cubic Hg₃Te₂I₂ (I2₁3); HSE06 hybrid DFT; calculated band gap: 2.47 eV [experiment: Hg3Te2I2 (monoclinic, C2/c): band gap = 2.1 eV]
BaAlH5 (Pna21); r2SCAN meta-GGA; density: 3.43 g/cm³; energy above competing phases: -42 meV/atom; cohesive energy: 2.91 eV/atom
tetragonal Rh₂BaB₂C (I4/mmm); r2SCAN meta-GGA; energy of formation: -0.26 eV per atom
orthorhombic Fe₂KSe₃ (Cmcm); HSE06 hybrid DFT; calculated least direct gap: 2.17 eV
tetragonal PaCl₄ (I4₁/amd); r2SCAN meta-GGA; volume: 27.0 Å³ per atom [experiment: volume = 26.25 Å³/atom (diffraction)]
rhombohedral TiHfN₂ (R-3m); r2SCAN meta-GGA; volume: 10.6 Å³ per atom
triclinic NbMnPb₂O₆ (P1), double counting: following, kelvin: 600; PBEsol+DMFT at 600 K; magnetic ions' share of the states at the poorer edge of the gap by DMFT, taken as 0 if there is no gap or a wide band sets it: 56 %
Co3Si4O12 (C2/m); HSE06 hybrid DFT; band gap by HSE06: 3.28 eV
orthorhombic Ag₂Cs₃O₄ (Cmcm); r2SCAN meta-GGA; volume: 22.8 Å³ per atom
NiSe (P4/nmm); r2SCAN meta-GGA; energy of formation: -0.27 eV per atom [experiment: NiSe (phase not stated): formation enthalpy = -14.1 kcal/mol (298 K)]
TiGeSiO6 (P1); HSE06 hybrid DFT; net moment: 0.00 μB per atom
trigonal Fe₃MnSi₂ (P-3m1); DFT (PBE); density: 7.16 g/cm³; energy above competing phases: -14 meV/atom; cohesive energy: 5.03 eV/atom; states at Fermi level: 0.52 per eV per atom
SrThO3 (R3c); r2SCAN meta-GGA; calculated band gap: 4.26 eV
Hf3Ir2Pt7 (P4/mmm); r2SCAN meta-GGA; volume: 15.9 Å³ per atom
cubic SrBa₂SeO₆ (Fm-3m); HSE06 hybrid DFT; net moment: 0.00 μB per atom
Heusler GaTiFe₂; DFT (PBE); energy of formation: -0.36 eV per atom
Li5Sn (F-43m); r2SCAN meta-GGA; volume: 17.4 Å³ per atom
Sr3NCl3 (Pm-3m); a fit to the RPA's screening (on r2SCAN's bands); inverse range of the screening: 1.22 Å⁻¹
orthorhombic PtK₂P₂ (Cmcm); r2SCAN meta-GGA; energy of formation: -0.42 eV per atom
Cs4AgI3 (Pm-3m); r2SCAN+rVV10; volume: 55.7 Å³ per atom
tetragonal Ru₂SrP₂ (I4/mmm); DFT (PBEsol); energy of formation: -0.96 eV per atom
Rb2Sn2O3 (I213); G0W0@r2SCAN; calculated excess of the least direct gap over the band gap by G0W0, before the exciton: 0.04 eV
PbSO4 (Ama2); r2SCAN+rVV10; density: 6.36 g/cm³; energy above competing phases: 47 meV/atom; cohesive energy: 4.52 eV/atom [experiment: PbSO4 (Pnma): cohesive energy = 2390.4 kJ/mol (standard enthalpy of atomisation at 298 K); PbSO4 (anglesite, Pnma): density = 6.3 g/cm³ (approximate value)]
orthorhombic CdHgK₂P₂ (Ibam); r2SCAN+rVV10; mass that the first step takes up as O2: 1.1 %